{"compound": "CaSO4", "space_group": "F-43m", "system": "-0.5% uniaxial strain along [001]", "expt.": "unstrained CaSO4 (anhydrite, Cmcm): density = 2.95 g/cm³ (298 K)", "method": "DFT-PBEsol", "density [g/cm3]": 1.495, "⟨d_NN⟩ [Å]": 1.595, "minimum first-shell distance around S [Å]": 1.477, "longest center-to-vertex distance in the S coordination polyhedron [Å]": 1.477, "average transverse strain [%]": 0.235}
{"compound": "Ti3NiSi4", "space_group": "Pm, monoclinic", "system": "-4.5% biaxial strain in the (100) plane", "method": "DFT-r2SCAN", "density of electronic states g(E) within roughly 0.2 eV on either side of the Fermi level [states/eV per atom]": 0.398}
{"compound": "MoSi4C5", "space_group": "P3m1, trigonal", "system": "+0.8% uniaxial strain along [11-20]", "method": "PET-OMAD-S (machine-learned potential)", "cell volume per atom [Å^3/atom]": 11}
{"compound": "magnesium hafnate (MgHfO3)", "space_group": "P4mm, tetragonal", "method": "DFT-PBEsol", "E_f [eV/atom]": -2.9}
{"compound": "HfSSe", "system": "2D form, +0.5% biaxial strain in its plane", "method": "DFT-PBEsol", "softest optical mode frequency at q = 0 (negative if unstable) [cm^-1]": 107.5}
{"compound": "8H-silicon carbide", "space_group": "P63mc, hexagonal", "system": "-0.8% biaxial strain in the (0001) plane", "expt.": "unstrained SiC (8-layer polytype, P63mc): volume = 10.34 Å³/atom (diffraction)", "method": "Tersoff (force field)", "cell volume per atom [Å^3/atom]": 10}
{"compound": "VPtS4", "space_group": "P2/m, monoclinic", "method": "DFT-HSE06", "magnetic moment [μB/atom]": 0.2}
{"compound": "Ge3Si3N8", "space_group": "Imm2, orthorhombic", "system": "-1.5% uniaxial strain along [100]", "method": "PET-OMat-S (machine-learned potential)", "E_strained − E_unstrained [meV/atom]": 3.325, "axial stress under uniaxial loading (tensile positive) [GPa]": -7.718}
{"compound": "TiNbMoSi6", "space_group": "P2", "system": "+1.2% biaxial strain in the (001) plane", "method": "DFT-PBEsol", "lattice constant a [Å]": 4.748, "lattice parameter b [Å]": 6.571, "cell length c [Å]": 4.695, "density [g/cm3]": 5.317, "⟨d_NN⟩ [Å]": 2.555, "minimum first-shell distance around Nb [Å]": 2.610}
{"compound": "Ca2SeTe", "space_group": "R-3m, rhombohedral", "method": "PW91", "theoretical minimum direct band gap [eV]": 2.455}
{"compound": "cubic BaZrO3", "space_group": "Pm-3m", "system": "-2% biaxial strain in the (111) plane", "expt.": "unstrained BaZrO3 (cubic perovskite, Pm-3m): band gap = 4.74 eV (UV-visible transmittance)", "method": "GW (G₀W₀@PBEsol)", "theoretical VBM–CBM gap [eV]": 4.6}
{"compound": "Cd2ZnS3", "space_group": "C2", "system": "+1% biaxial strain in the (001) plane", "method": "DFT-PBEsol", "hole effective mass (harmonic mean over directions) [m₀]": 0.300, "E_strained − E_unstrained [meV/atom]": 1.020, "average of the two in-plane principal stresses (tension taken as positive) [GPa]": 0.807}